C12H12Cl4CuN2 (P-1): calculated and measured properties

Volume
- calculated, rVV10: 11.34 Å³/atom
- calculated, HSE06+D3(BJ): 11.34 Å³/atom
- calculated, r2SCAN+rVV10: 11.13 Å³/atom
- calculated, BEEF-vdW: 12.77 Å³/atom
- calculated, r2SCAN+D3(BJ): 11.22 Å³/atom
- measured: 11.58 Å³/atom (273 K, diffraction)